| Compound | Symmetry | Case | Theory | Remark | Result | lab value |
|---|---|---|---|---|---|---|
| Pt2Co2Y4BC | I4/mmm, #139 | - | HSE06 | - | volume 18 Å³ per atom | - |
| monoclinic indium monoselenide | - | - | TASK | - | calculated band gap 1.8 eV | InSe (R3m): band gap = 1.22 eV (modulated reflectance at room temperature) |
| Nb5VSn2 | P-4m2 | - | r²SCAN | - | formation energy -0.2 eV per atom | - |
| Ga2PdLaSi | I4mm, #107 | - | PBEsol | - | resistivity times mean free path, ρλ (in the basal plane) 20.11 10⁻¹⁶ Ω m²; resistivity times mean free path, ρλ (along c) 19.26 10⁻¹⁶ Ω m²; Poisson's ratio (Hill average) 0.296; longitudinal speed of sound in a polycrystal 4.714 km/s; transverse speed of sound in a polycrystal 2.535 km/s; elastic Debye temperature 316.1 K | - |
| Si3C | P3m1, #156 | - | PBEsol | - | resistivity from phonons at 300 K (in the basal plane) 44.56 μΩ cm; resistivity from phonons at 300 K (along c) 137.5 μΩ cm; electron-phonon coupling constant λ 0.530; electrons' mean free path at 300 K 4.686 nm | - |
| NiAlP | I4/mmm, #139 | - | PET-OMat-S (machine-learned potential) | - | lowest optical phonon at the zone centre (negative if imaginary) 90.11 cm⁻¹ | - |
| CuLa2 | Pnnm, #58 | - | rev-vdW-DF2 | doubtful: it includes the strain energy of another functional's geometry | formation energy 0.1 eV per atom | - |
| ordered RbNa0.5Li0.5Te | P-4m2, #115 | - | PBEsol | - | elastic constant C33 26.87 GPa; elastic constant C44 8.13 GPa; Poisson's ratio (Hill average) 0.281; longitudinal speed of sound in a polycrystal 2.904 km/s; transverse speed of sound in a polycrystal 1.602 km/s; elastic Debye temperature 163.8 K | - |
| Cu3Ni2Pt | P-6m2, #187 | - | PBEsol | - | density of states within about 0.2 eV of the Fermi level 0.784 states/eV per atom; shear modulus (Hill average) 79.12 GPa; Young's modulus (Hill average) 210.5 GPa; elastic constant C11 358.8 GPa; elastic constant C12 164.4 GPa; elastic constant C13 119.7 GPa | - |
| PdSn2 | Pnnm | - | r²SCAN | - | formation energy -0.3 eV per atom | PdSn2 (I41/acd): formation enthalpy = -0.518 eV per atom (at 300 K, by direct drop calorimetry) |
| AlInMgTe4 | I-4, #82 | - | PBEsol | - | elastic Debye temperature 171.3 K | - |
| HfZn2O4 | C2/m, #12 | - | MACE-MPA-0 (machine-learned potential) | - | formation energy -2.4 eV per atom | - |
| In2GaAl3As6 | C222 | on the lattice of In2GaAl3Sb6 | SOGGA11-X | - | calculated band gap 1.1 eV | - |
| PdNi | Pm-3m | - | HSE06 | without LO-TO splitting | highest zone-center phonon 231 cm⁻¹ | - |
| Cd3Zn2S4Te | R3m | - | PBEsol | doubtful | lattice thermal conductivity along the c axis at 300 K 4.916 W/(m K) | - |
| B2 TiRu | Pm-3m | - | v2-sregTM | - | density of states within about 0.2 eV of the Fermi level 0.244 states/eV per atom; mean Fermi velocity 7.353 10⁵ m/s | - |
| Cu8Ag | I4/mmm, #139 | +0.8% (001) biaxial strain | PBEsol | - | energy relative to the unstrained cell 0.215 meV/atom; mean in-plane stress, positive in tension 0.755 GPa | - |
| ordered Mg0.4Cd0.2Zn0.4Se | I-4m2, #119 | - | OFR2 | - | electron effective mass 0.15 electron masses | - |
| HgMnCl2 | C2/m, #12 | (010) plane strained biaxially by +2.4%, remaining dimensions unchanged | LDA | - | magnetic moment 0.0 μB per atom | - |
| AuRb4Br3 | Cmmm, #65 | - | BEEF-vdW | - | volume 45 Å³ per atom | - |
| WInN3 | P21/m, #11 | - | PBEsol | - | lowest optical phonon at the zone centre (negative if imaginary) 49.80 cm⁻¹; mean electronic relative permittivity 8.573; long-wavelength refractive index (mean over directions) 2.928 | - |
| Pt2BaAs | I-42d, #122 | -3% [110] uniaxial strain | OFR2 | - | volume 27 Å³ per atom | - |
| CsKBr2 | R-3m | at 1 GPa | HSE06 | - | change in volume -6.646 % | - |
| Au2Mg2Ba | I4/mmm, #139 | - | HSE06 | without LO-TO splitting | highest zone-center phonon 247 cm⁻¹ | - |